compound & symmetry & case & theory & remark & result & lab value \\
\hline
cubic Laves phase HoRh$_2$ & - & - & HSE06+D3 & - & lattice parameter a 7.333 Å & a = 7.425 Å (diffraction) \\
rock-salt rubidium fluoride & - & - & PET-OMAD, harmonic, on a structure that the potential relaxed and DFT didn't & without LO-TO splitting & highest-frequency Γ mode without LO–TO splitting 147 cm⁻¹ & highest zone-centre phonon = 156 cm⁻¹ (far-infrared reflection) \\
Hf3Si2 & P4/mbm & - & r2SCAN, corrected for spin-orbit coupling & - & E$_{form}$ -0.85 eV/atom & - \\
PbBrF & P4/nmm & - & r2SCAN0 & - & isotropic shear modulus 17.9 GPa; isotropic Young's modulus 46.5 GPa; Poisson's ratio (polycrystalline average) 0.300; C11 80.2 GPa; C12 39.3 GPa; C13 32.1 GPa & - \\
bismuthinite (Bi2S3) & Pnma & - & r2SCAN0 & - & bulk modulus 28 GPa & bulk modulus = 38.9 GPa (powder, pressure-volume equation of state) \\
L12 ScRh$_3$ & - & - & HSEsol & - & magnetic moment 0.00 Bohr magnetons per atom & - \\
K$_3$GdF$_6$ & P2$_1$/c & - & vdW-DF-cx & - & mean atomic volume 19.2 Å3/atom & - \\
Na (sodium) & Im-3m & - & PBE+D3 & - & mean atomic volume 34.0 Å3/atom & volume = 37.98 Å³/atom (78 K, diffraction) \\
KTaO3 & Pm-3m & - & DFT (PBEsol) & - & E$_{form}$ -2.74 eV/atom & formation enthalpy = -1408 kJ/mol, or -2.919 eV/atom (perovskite, powder, calorimetry) \\
ZrAu$_2$ & I4/mmm & - & revPBE & - & lattice parameter a 3.616 Å; c lattice constant 8.896 Å & a = 3.544, c = 8.732 Å (MoSi2 type) \\
Ag$_2$In$_2$GeSe$_6$ & Cc & r2SCAN+rVV10 optimized structure & G0W0@HSE06 & - & calculated smallest direct gap 1.73 eV & optical gap = 1.55 eV (single crystal, 300 K) \\
perovskite rubidium cobalt fluoride & - & - & PBE0 & - & lattice parameter a 4.142 Å & a = 4.141 Å (cubic perovskite, 298 K) \\